First-principles data

| compound | functional | computed minimum direct band gap [eV] | computed SOC-corrected band gap [eV] | measured |
|---|---|---|---|---|
| spinel silver orthomolybdate | HSE06 | 3.60 | 3.52 | optical gap 3.38 eV (the highest of five samples, the lowest being 3.30 eV, at an unstated temperature, by diffuse reflectance, on a powder) |